DFT results

- chalcopyrite AgInS2 (I-42d): SCAN0 computed electronic band gap 2.43 eV; vs observed: band gap 1.87 eV (300 K)
- La2CoGe (R3m): GGA-PBEsol lowest zone-center optical phonon frequency (negative if imaginary) 77.31 1/cm
- trigonal Ag2RbFrTe2 (P-3m1, no. 164), +3.38% shear strain between [11-20] and [1-100]: HISS lowest zone-center optical phonon frequency (negative if imaginary) 33.10 1/cm
- tetragonal PtSrGe2Si (I4mm, no. 107): SevenNet-0 (machine-learned potential) lowest zone-center optical phonon frequency (negative if imaginary) 68.21 1/cm
- rhombohedral ordered CaMg1.5Zn0.5 (R-3m, no. 166): HSE (remark: doubtful: it includes the strain energy of another functional's geometry) formation energy -0.13 eV per atom
- orthorhombic HgCd2SeS2 (Imm2, no. 44): HSE computed electronic band gap 1.15 eV
- monoclinic Ru5Ge (P2/m, no. 10), -1% uniaxial strain along [010]: r²SCAN N(E) within ~0.2 eV of EF 1.034 states/eV per atom, energy difference ΔE with respect to the unstrained lattice 1.050 meV/atom, uniaxial stress (tension positive) -2.415 GPa
- trigonal GePb2Te3 (P-3m1, no. 164): GGA-PBEsol crystallographic density Dx 7.836 g/cc, average nearest-neighbor distance 3.097 angstrom, unit-cell edge length a 4.410 angstrom, lattice parameter c 10.95 angstrom, average distance from the Pb site to its 6 nearest neighbors 3.205 angstrom
- orthorhombic Mo5V (Cmmm, no. 65): WC N(E) within ~0.2 eV of EF 0.546 states/eV per atom
- half-Heusler CoZrSb: vdW-DF2 formation energy -0.60 eV per atom
- ε-Co3N: GGA-PBEsol net magnetization 0.63 μB per atom
- orthorhombic NaPSSe2 (Immm, no. 71): r²SCAN lowest zone-center optical phonon frequency (negative if imaginary) -51.85 1/cm